strontium tin nitride (Sr4SnN4) in P-1 by HSE06 → magnetization M 0.0 μB per atom
strontium titanium vanadium oxide (Sr3TiVO7) in I4mm by r2SCAN+U (remark: the magnetic order is undecided) → magnetization M 0.0 μB per atom
sodium protactinium oxide (NaPaO3) in Pm-3m by r2SCAN → magnetization M 0.0 μB per atom
GdBCO (GdBCO) by r2SCAN+U → magnetization M 0.0 μB per atom
LiCu4Zn8 in I4/mmm by r2SCAN+rVV10 → magnetization M 0.0 μB per atom
Gd-Ir-Ga compound GdIr2Ga2 in P4/nmm by r2SCAN (remark: the magnetic order is undecided) → magnetization M 0.0 μB per atom
Bi24Sb7Se48Tc in Cm by r2SCAN+rVV10 (remark: the magnetic order is undecided) → magnetization M 0.0 μB per atom
pyrochlore terbium stannate by r2SCAN (remark: 4f moments left out) → magnetization M 0.0 μB per atom [observed: net moment = 0.4 μB/atom (the net moment of a non-collinear order, at 0.1 K, by neutron diffraction, on a powder)]
Ba4MgSi2N6 in Fddd by HSE06 → magnetization M 0.0 μB per atom
half-Heusler MnIrSb in F-43m by r2SCAN (remark: the magnetic order is undecided) → magnetization M 1.2 μB per atom [observed: saturation moment per atom = 1.27 μB (C1_b half-Heusler)]
Al2BaO7Sb2 in R32 by r2SCAN → magnetization M 0.0 μB per atom
magnesium indium oxide in P4122 by r2SCAN+rVV10 → magnetization M 0.0 μB per atom
mercury manganese chloride (HgMnCl4) in P2/m by r2SCAN+rVV10 → magnetization M 0.0 μB per atom
Sc6Se2Te3 in C2/m by r2SCAN → magnetization M 0.0 μB per atom
magnesium zirconium nitride (MgZr4N5) in I4/m by r2SCAN+rVV10 → magnetization M 0.0 μB per atom
CoTi7V16O32 in I-42m by r2SCAN+U (remark: the magnetic order is undecided) → magnetization M 0.1 μB per atom
lithium rhenium nitride (Li5ReN4) in Pmmn by r2SCAN → magnetization M 0.0 μB per atom
Heusler Co2TiAl in Fm-3m by r2SCAN → magnetization M 0.0 μB per atom [observed: net moment = 0.185 μB/atom]
TiPdCu2 in Pmmn by r2SCAN+rVV10 → magnetization M 0.0 μB per atom
mercury zinc molybdenum selenide (Hg24Zn7MoSe32) in C2 by r2SCAN+rVV10 → magnetization M 0.0 μB per atom
barium silver chloride (BaAg7Cl12) in Im-3 by r2SCAN+rVV10 (remark: the magnetic order is undecided) → magnetization M 0.0 μB per atom
Ta7S12 in C2/m by r2SCAN+rVV10 (remark: the magnetic order is undecided) → magnetization M 0.0 μB per atom
YAu2 in I4/mmm by r2SCAN → magnetization M 0.0 μB per atom
calcium titanium silicate in C2/c by r2SCAN → magnetization M 0.0 μB per atom